Calculations on GdAuIn in P-62m (+4.5% shear strain between [11-20] and [0001]) with DFT-PBEsol yield a largest on-site spin moment of 6.960 μB. Calculations on CuCr2O4 in Fd-3m with DFT (LDA) yield a largest on-site spin moment of 2.516 μB. Experiment gives CuCr2O4 (Fddd) an ordered moment of 2.61 μB (for Cr, 2 K, neutron powder diffraction). Calculations on La2FeAlO6 in P4/mmm with DFT-PBEsol (remark: doubtful) yield a largest on-site spin moment of 2.107 μB. With DFT-r2SCAN, we obtain for Sr2Ca2Fe9O17 in C2 a largest on-site spin moment of 4.090 μB. With mBJ, we obtain for Cd1 Co1 Te2 in #115 a largest on-site spin moment of 2.402 μB. Calculations on ordered Ba0.5Sr0.5MnO3 in #187 (+2.4% [1-100] uniaxial strain) with DFT-r2SCAN (remark: not the ground state) yield a largest on-site spin moment of 2.808 μB, an elastic strain energy of 2.933 meV/atom and a longitudinal stress in uniaxial tension (+) or compression (−) of 3.142 GPa. Calculations on Fe1 La3 O9 W1 in #173 with PBE+U yield a largest on-site spin moment of 4.240 μB. With DFT-PBE, we obtain for V4BAsP in P-62m a largest on-site spin moment of 0.000 μB.